{"compound": "delafossite AgInO2", "space_group": "R-3m", "system": "-3% biaxial strain in the (11-20) plane", "method": "M06-SX", "theoretical min. direct gap [eV]": 3.220, "experiment": "unstrained AgInO2 (3-layer polytype, R-3m): smallest direct gap = 3.0 eV (powder, diffuse reflectance)"}